Calculated properties

ordered MgS0.5Se0.5 (R3m) was studied in MACE-MPA-0 (machine-learned potential) (remark: without LO-TO splitting), where its maximum zone-center phonon frequency (no LO-TO splitting) equals 316 cm⁻¹.

Within PBE+D3(BJ), SrAgAs (P63/mmc) ([1-100] axis strained uniaxially by +2.4%) (remark: doubtful: differences from other cells or methods may come from unequal k-meshes, smearings or other settings; without LO-TO splitting) is found to have a maximum zone-center phonon frequency (no LO-TO splitting) of 178 cm⁻¹.

Within SCAN, rock-salt SrO (Fm-3m) (at 10 GPa) (remark: without LO-TO splitting) is found to have a maximum zone-center phonon frequency (no LO-TO splitting) of 274 cm⁻¹. In experiments on SrO (Fm-3m) at ambient pressure, the highest zone-centre phonon is 224 cm⁻¹.

Within MACE-MPA-0 (machine-learned potential), Y3LuO6 (R3) (remark: without LO-TO splitting) is found to have a maximum zone-center phonon frequency (no LO-TO splitting) of 572 cm⁻¹.

Co2GeSi (P21) (+2.4% uniaxial strain along [001]) was studied in PET-MAD-S 1.6+D3(BJ) (machine-learned potential) (remark: without LO-TO splitting), where its maximum zone-center phonon frequency (no LO-TO splitting) equals 426 cm⁻¹.

CuLi2Sb (Fm-3m) (on the lattice of NaLi2Sb) was studied in MACE-MPA-0 (machine-learned potential) (remark: without LO-TO splitting), where its maximum zone-center phonon frequency (no LO-TO splitting) equals 247 cm⁻¹.

ordered Ge0.125Si0.875 (Pmm2) (strained +3% in shear between [100] and [010]) was studied in LDA (remark: without LO-TO splitting), where its maximum zone-center phonon frequency (no LO-TO splitting) equals 513 cm⁻¹.

Within RPBE+D3, aluminum monophosphide (AlP) (P63mc) (lattice parameters set to AlAs values) (remark: without LO-TO splitting) is found to have a maximum zone-center phonon frequency (no LO-TO splitting) of 375 cm⁻¹.

Within PBEsol, Sn2Si3 (Cm) (remark: without LO-TO splitting) is found to have a maximum zone-center phonon frequency (no LO-TO splitting) of 468 cm⁻¹.

LaBiGa2O6 (R3) was studied in BLYP (remark: without LO-TO splitting), where its maximum zone-center phonon frequency (no LO-TO splitting) equals 603 cm⁻¹.

ordered Hf0.5Ti0.5TaO4 (Cmmm) was studied in SevenNet-l3i5 (machine-learned potential) (remark: without LO-TO splitting), where its maximum zone-center phonon frequency (no LO-TO splitting) equals 683 cm⁻¹.

ordered Hf0.5Ti0.5N (P4/mmm) ((001) biaxial strain, ε = -1.5%) was studied in PBEsol (remark: without LO-TO splitting), where its maximum zone-center phonon frequency (no LO-TO splitting) equals 619 cm⁻¹.